Q: What does N12 give for ordered Mg0.5Hg0.5S in R3m, no. 160?
A: The atomic volume is 23.7 Å^3/atom.

Q: What does optPBE-vdW give for As2CuGe in I-42d, no. 122?
A: The formation enthalpy is 0.02 eV per atom.

Task: estimate the r2SCAN-L result for FeSi2 in Fm-3m (+1% biaxial strain in the (111) plane).
Answer: atomic volume 12.9 Å^3/atom
Measurements on unstrained FeSi2 (P4/mmm) find a volume of 12.88 Å³/atom (diffraction).

Q: What does r2SCANh give for IrLa6O12 in R-3, no. 148 (+1.6% uniaxial strain along [0001])?
A: The calculated bandgap is 2.03 eV.

Q: What does DFT-r2SCAN give for 8H-SZn in P6_3mc, no. 186 (-1.2% biaxial strain in the (10-10) plane)?
A: The E_strained − E_unstrained is 2.503 meV atom⁻¹ and the average in-plane stress (σxx + σyy)/2 (tensile > 0) is -1.718 GPa.

Task: estimate the DFT-r2SCAN result for Cd3Se4Sn in I-42m, no. 121 (remark: without LO-TO splitting).
Answer: top zone-centre optical mode 174 1/cm

Task: estimate the PBE0 result for CaHgSe2 in R-3m, no. 166.
Answer: calculated lowest direct band-gap energy E_dir 2.240 eV

Task: estimate the DFT-PBEsol result for Na2PbSe2O8 in R-3m.
Answer: hole effective mass mh* harmonically averaged over directions 2.059 mₑ, modulus of rigidity (Hill average) 7.53 GPa, Hill-averaged Young's modulus 21.42 GPa, C11 67.98 GPa and C12 37.62 GPa

Q: What does DFT-PBEsol give for H5KNa2Zn in Immm, no. 71?
A: The electron effective mass m* is 0.35 mₑ.

Q: What does DFT-r2SCAN give for NbZn in P4/mmm, no. 123?
A: The crystal density is 8.278 g cm⁻³, the ⟨dNN⟩ is 2.817 angstrom, the a-axis lattice constant is 2.829 angstrom, the unit-cell parameter c is 3.966 angstrom and the mean Nb-site bond distance (CN = 12) is 2.821 angstrom.

Task: estimate the DFT (LDA) result for Nb2TaW5 in I4/mmm, no. 139.
Answer: calculated bandgap 0.00 eV

Q: What does DFT (LDA) give for SSe2TeZr2 in Cm, no. 8?
A: The DOS near EF (about ±0.2 eV) is 0.109 states/eV per atom.

Q: What does DFT-HSE06 give for ordered Ga0.5Al0.5N in R3m, no. 160?
A: The calculated bandgap is 3.91 eV.

Task: estimate the DFT-PBEsol result for Ba2S4Si in P2_1/m, no. 11 (remark: without LO-TO splitting).
Answer: top zone-centre optical mode 529 1/cm

Q: What does DFT-r2SCAN give for W4MoC5 in P-6m2?
A: The atomic volume is 10.4 Å^3/atom.

Q: What does RPA@r2SCAN give for half-Heusler CoSnV?
A: The formation enthalpy is -0.18 eV per atom.

Task: estimate the SevenNet-0 (machine-learned potential) result for As4BeGeMnSi in I-4, no. 82.
Answer: lowest optical phonon frequency at Γ (imaginary shown as negative) 72.38 1/cm

Task: estimate the PET-OMat-S+D3(BJ) (machine-learned potential) result for AsRbSn in P3m1, no. 156.
Answer: C44 15.54 GPa, νH 0.262, longitudinal acoustic velocity (polycrystalline average) 3.177 km s⁻¹, S-wave velocity of the polycrystalline material 1.803 km s⁻¹ and Debye temperature from elastic wave velocities 185.6 K

Q: What does DFT-HSE06 give for Al2Cu2S2SeTe in Cm, no. 8 (on the lattice of Sc2Cu2S2TeSe)?
A: The calculated bandgap is 1.37 eV.

Task: estimate the DFT-HSE06 result for β-AgAlO2.
Answer: lowest optical phonon frequency at Γ (imaginary shown as negative) 49.95 1/cm

Task: estimate the MACE-MPA-0 (machine-learned potential) result for Be5MgS4Te2 in P3m1, no. 156.
Answer: C44 28.19 GPa, νH 0.287, longitudinal acoustic velocity (polycrystalline average) 5.800 km s⁻¹, S-wave velocity of the polycrystalline material 3.170 km s⁻¹ and Debye temperature from elastic wave velocities 395.7 K

Task: estimate the DFT-HSE06 result for ordered Mg0.2Zn0.8O in I4/mmm, no. 139.
Answer: calculated bandgap 3.07 eV
As measured, Mg0.2Zn0.8O (alloy, wurtzite, P63mc) has an optical gap of 3.75 eV (film, 300 K, nominal composition, Mg fraction 0.1725 by EDX, Tauc plot of absorption).

Q: What does TASK give for Fr3At2IBr3Cl3 in Cm (remark: doubtful)?
A: The hole effective mass mh* harmonically averaged over directions is 1.675 mₑ.

Task: estimate the DFT-r2SCAN result for Mg2Pd2Sn in Immm (on the lattice of Mg2Pd2Ga).
Answer: DOS near EF (about ±0.2 eV) 0.368 states/eV per atom

Task: estimate the DFT-PBEsol result for CdHgSSe in R3m.
Answer: modulus of rigidity (Hill average) 15.49 GPa, Hill-averaged Young's modulus 42.52 GPa, C11 81.54 GPa, C12 44.80 GPa, C13 40.04 GPa and C33 87.64 GPa

Task: estimate the PET-OMAD-S (machine-learned potential) result for PbSi5Sn2 in Cmm2, no. 35 (remark: without LO-TO splitting).
Answer: top zone-centre optical mode 425 1/cm

Task: estimate the r2SCAN+rVV10 result for FeW3 in Cmmm, no. 65.
Answer: formation enthalpy 0.12 eV per atom

Q: What does DFT-r2SCAN give for AsB2Sb in P-4m2, no. 115 (-0.75% uniaxial strain along [001])?
A: The atomic volume is 15.8 Å^3/atom.

Task: estimate the SevenNet-0 (machine-learned potential) result for Au2CdGeS3Se in Cm, no. 8 (remark: without LO-TO splitting).
Answer: top zone-centre optical mode 300 1/cm

Task: estimate the MS-B86bl result for AuPtTi6 in Pm-3, no. 200.
Answer: formation enthalpy -0.58 eV per atom

Task: estimate the DFT-PBEsol result for FeNbV in Imma, no. 74 (on the lattice of NbMnFe).
Answer: DOS near EF (about ±0.2 eV) 1.272 states/eV per atom

Q: What does r2SCAN-L give for Hf2AlC in R3m?
A: The calculated bandgap is 0.00 eV.